Computed values

orthorhombic intermetallic Ag$_{5}$Al$_{7}$ (Amm2, No. 38) | EAM (force field) (remark: doubtful: it relaxed to a cell whose proportions differ from the given one's by over 8%) | cell volume per atom: 16.7 Å³ per atom
tetragonal MgSnF$_{6}$ (magnesium tin fluoride) (P4/mmm, No. 123), P4/mmm atomic arrangement with 67% mixed pairs | DFT-PBEsol | cell volume per atom: 15.8 Å³ per atom
orthorhombic intermetallic TiTa$_{2}$NiAl$_{8}$ (Pmm2, No. 25) | DFT-PBEsol | cell volume per atom: 15.1 Å³ per atom
monoclinic intermetallic RhCu$_{11}$ (C2/m, No. 12) | GFN1-xTB (tight binding) | cell volume per atom: 13.8 Å³ per atom
tetragonal UCoP$_{2}$ (uranium cobalt phosphide) (P4/nmm, No. 129), +1% axial strain in the [001] direction | PET-OMat-S (machine-learned potential) | cell volume per atom: 15.7 Å³ per atom
cubic intermetallic CrRu$_{3}$ (Pm$\bar{3}$m, No. 221), +2.4% axial strain in the [001] direction | DFT-PBEsol | cell volume per atom: 13.0 Å³ per atom
InSnBi (P-43m) | TM | cell volume per atom: 30.7 Å³ per atom
Na2ZnSnSe4 (I-42m), at 1 GPa | revTPSS | cell volume per atom: 22.8 Å³ per atom
marcasite FeS2 (Pnnm), +1.2% uniaxial strain along [010] | DFT-PBEsol | cell volume per atom: 13.1 Å³ per atom; vs observed: unstrained FeS2 (Pnnm): volume = 13.61 Å³/atom (diffraction)
monoclinic CuHg$_{2}$AlSe$_{4}$ (copper mercury aluminum selenide) (Cm, No. 8), +2% axial strain in the [001] direction | PET-MAD-S 1.6 (machine-learned potential) | cell volume per atom: 25.7 Å³ per atom
orthorhombic NiPtSe$_{2}$ (nickel platinum selenide) (Pnnm, No. 58) | MACE-MPA-0 (machine-learned potential) (remark: doubtful: it relaxed to a cell whose proportions differ from the given one's by over 8%) | cell volume per atom: 18.2 Å³ per atom
tetragonal Nb$_{3}$B$_{2}$ (niobium boride) (P4/mbm, No. 127), +1% axial strain in the [110] direction | DFT-r2SCAN | cell volume per atom: 12.7 Å³ per atom
hexagonal ordered Sn$_{0.5}$Si$_{0.5}$O$_{2}$ (P6$_{3}$, No. 173) | DFT-r2SCAN | cell volume per atom: 19.2 Å³ per atom
tetragonal Mn$_{2}$AgSnSe$_{4}$ (manganese silver tin selenide) (I$\bar{4}$2m, No. 121) | DFT-r2SCAN | cell volume per atom: 27.1 Å³ per atom
CrMn3Ni2 (Amm2), at 4 GPa | DFT-PBEsol | cell volume per atom: 10.3 Å³ per atom
tetragonal intermetallic Cr$_{2}$Pt$_{3}$Cu (P4/mmm, No. 123) | PET-OMat-S (machine-learned potential) | cell volume per atom: 13.6 Å³ per atom
A15 SnV$_{3}$ | DFT (LDA) | cell volume per atom: 14.3 Å³ per atom; vs observed: volume = 15.39 Å³/atom (diffraction)
GdCdAsO (P4/nmm), -1.6% biaxial strain in the (001) plane | DFT-PBEsol | cell volume per atom: 18.3 Å³ per atom
triclinic intermetallic Ti$_{3}$VMo$_{4}$Pd$_{4}$ (P$\bar{1}$, No. 2) | DFT-PBEsol | cell volume per atom: 14.9 Å³ per atom
triclinic intermetallic Ni$_{2}$Pd$_{2}$Au$_{3}$In$_{2}$ (P1, No. 1), Cm-type ordering | DFT-PBEsol | cell volume per atom: 15.6 Å³ per atom
trigonal Pb$_{3}$Cu$_{2}$Zn$_{2}$P$_{4}$ (lead copper zinc phosphide) (P$\bar{3}$m1, No. 164) | PET-OMat-S (machine-learned potential) | cell volume per atom: 20.6 Å³ per atom
chalcopyrite SnZnSb$_{2}$, +3% axial strain in the [100] direction | DFT (LDA) | cell volume per atom: 30.3 Å³ per atom
orthorhombic Ga$_{2}$MgSiAs$_{4}$ (Aem2, No. 39) | DFT-PBEsol | cell volume per atom: 23.1 Å³ per atom
orthorhombic HfSiO$_{4}$ (Cmmm, No. 65) | DFT-PBEsol | cell volume per atom: 10.2 Å³ per atom; vs observed: HfSiO4 (I41/amd): volume = 10.73 Å³/atom (diffraction)
monoclinic Y$_{6}$As$_{2}$Sb$_{3}$Bi (C2/m, No. 12), biaxial ε$_{∥}$ = -1%, (001) plane | DFT-r2SCAN | cell volume per atom: 28.0 Å³ per atom
ScBiS3 (P21/m) | PET-OMat-S (machine-learned potential) | cell volume per atom: 26.0 Å³ per atom
monoclinic Al$_{2}$Ga$_{3}$N$_{3}$P$_{2}$ (Cm, No. 8) | SevenNet-l3i5 (machine-learned potential) | cell volume per atom: 14.2 Å³ per atom
hexagonal TaMoSi (tantalum molybdenum silicide) (P$\bar{6}$2m, No. 189) | OFR2 | cell volume per atom: 15.1 Å³ per atom
orthorhombic InAl$_{3}$As$_{3}$Bi (Amm2, No. 38) | SevenNet-l3i5 (machine-learned potential) | cell volume per atom: 27.7 Å³ per atom
orthorhombic HfCoSi (hafnium cobalt silicide) (Pnma, No. 62), biaxial ε$_{∥}$ = -2.4%, (001) plane | DFT-r2SCAN | cell volume per atom: 13.8 Å³ per atom
monoclinic Mg$_{2}$CoCu$_{3}$O$_{6}$ (magnesium cobalt copper oxide) (Pm, No. 6), parallel spin configuration | DFT (LDA) (remark: doubtful) | cell volume per atom: 9.0 Å³ per atom
trigonal W$_{2}$Ta$_{3}$CN$_{4}$ (P3m1, No. 156) | r2SCAN+SOC | cell volume per atom: 10.6 Å³ per atom